Compound  Symmetry  Case  Method  Remark  Result  experiment
YH3 (yttrium hydride)  Fm-3m  under biaxial strain of -1.2% in the (001) plane  PBEsol  -  cell volume per atom 8 Å^3/atom  unstrained YH3 (P-3c1): volume 9.57 Å³/atom (diffraction)
In2AlNSb2  I-4m2  -3% (001) biaxial strain, out-of-plane dimension fixed  PBEsol  -  average distance from each atom to its closest neighbor 2.396 Å; minimum first-shell coordination distance d_min of Al 2.566 Å; longest Al–neighbour distance in the first coordination sphere 2.566 Å  -
Ru-Co-Al compound Ru5Co3Al8  Pmmm  +1.12% shear deformation between [010] and [001]  PBEsol  -  mean density of states in a window of roughly ±0.4 eV centred on EF 0.613 states/eV per atom; strain-induced change in total energy 0.648 meV per atom; shear stress σs 1.495 GPa  -
ordered AlP0.5As0.5  Pmn2_1  -  LDA  without LO-TO splitting  highest optical phonon frequency at Γ 431 1/cm  -
Co-Pd-Ni compound Co2PdNi  P2_1/m  -  MACE-MPA-0 (machine-learned potential)  -  modulus of rigidity (Hill average) 81.97 GPa; Young's modulus (Voigt–Reuss–Hill average) 214.3 GPa; Poisson's ratio (Hill) 0.307; longitudinal sound velocity vl (polycrystalline) 5.540 km/s; transverse elastic wave velocity in the polycrystal 2.923 km/s; Debye temperature from elastic constants 422.1 K  -
Ru4GeSi  P-6m2  -  LDA  doubtful: it includes the strain energy of another functional's geometry  formation enthalpy 0.0 eV atom⁻¹  -
ZnInGaTe4 (zinc indium gallium telluride)  C2  under biaxial strain of -1.5% in the (001) plane  r2SCAN  -  unit cell dimension a 8.628 Å; lattice constant b 12.16 Å; lattice parameter c 6.040 Å; ρ 5.702 g/cc; average distance from each atom to its closest neighbor 2.661 Å; minimum first-shell coordination distance d_min of In 2.797 Å  -
Ir-Al-Cu compound IrAl5Cu  P-6m2  -  r2SCAN  -  mean density of states in a window of roughly ±0.4 eV centred on EF 0.378 states/eV per atom  -
Nb3As (niobium arsenide)  Pm-3n  -  LDA  -  computed VBM–CBM gap 0.0 eV  Nb3As (Ti3P type, P42/n): band gap 0 eV (a metal, no gap)
KCr3O8 (potassium chromium oxide)  C2/m  +1% [001] uniaxial strain  PBE  -  largest single-site spin moment (m_max) 2.660 μB  -
Co-Ni-Sn compound CoNiSn2  Pmc2_1  in the unit cell of CoNiGe2  r2SCAN  -  computed VBM–CBM gap 0.0 eV  -
CaHfH6 (calcium hafnium hydride)  C2/m  -  LDA  doubtful  mean density of states in a window of roughly ±0.2 eV centred on EF 0.035 states/eV per atom  -
Ti-Ta compound TiTa  Cmmm  -1.2% [100] uniaxial strain  EAM (force field)  -  cell volume per atom 18 Å^3/atom  -
TaSiC2  P6_3mc  under biaxial strain of +3.6% in the (0001) plane  PBE  -  mean density of states in a window of roughly ±0.2 eV centred on EF 0.331 states/eV per atom  -
HfTi2SnS8 (hafnium titanium tin sulfide)  C2/m  -  WC  -  computed VBM–CBM gap 0.0 eV  -
Pt2PdNiGe4 (platinum palladium nickel germanide)  Pm  -4.5% axial strain along [001] at fixed cross-section  PBE  -  mean density of states in a window of roughly ±0.2 eV centred on EF 0.267 states/eV per atom; strain-induced change in total energy 20.51 meV per atom; uniaxial stress σ (positive in tension) -9.510 GPa  -
LaTaO4 (lanthanum tantalum oxide)  C2/m  -  MACE-MPA-0 (machine-learned potential)  -  cell volume per atom 17 Å^3/atom  LaTaO4 (Cmc21): volume 13.63 Å³/atom (diffraction)
GaInPSb  Pmm2  -  PBE  -  frequency of the lowest Γ-point optical mode (negative values denote imaginary frequencies) 55.61 1/cm  -
AlSb (aluminum antimonide)  Pmmn  under biaxial strain of +1.6% in the (100) plane  r2SCAN  doubtful  mean density of states in a window of roughly ±0.2 eV centred on EF 0.513 states/eV per atom; average Fermi velocity 7.341 10⁵ m/s; strain-induced change in total energy 3.536 meV per atom; mean in-plane stress σ∥ (positive = tensile) 1.504 GPa  -
monoclinic ZnWO4  -  under biaxial strain of +2% in the (100) plane  PBE  -  strain-induced change in total energy 6.141 meV per atom; mean in-plane stress σ∥ (positive = tensile) 4.488 GPa  -
ordered Ge0.6Si0.4  R3m  -  PBEsol  -  frequency of the lowest Γ-point optical mode (negative values denote imaginary frequencies) 51.58 1/cm  -
TaNbVN3  Pm  +2.4% biaxial strain in the (100) plane  r2SCAN  -  unit cell dimension a 4.929 Å; lattice constant b 2.963 Å; lattice parameter c 8.636 Å; ρ 9.658 g/cc; average distance from each atom to its closest neighbor 2.173 Å; minimum first-shell coordination distance d_min of Nb 2.164 Å  -
WMoS3Te  P3m1  under biaxial strain of +3% in the (0001) plane  PET-OMat-S+D3(BJ) (machine-learned potential)  -  frequency of the lowest Γ-point optical mode (negative values denote imaginary frequencies) 30.15 1/cm  -
CdMgTe2  P3m1  -  HSE06@PBE  -  computed VBM–CBM gap 2.1 eV  -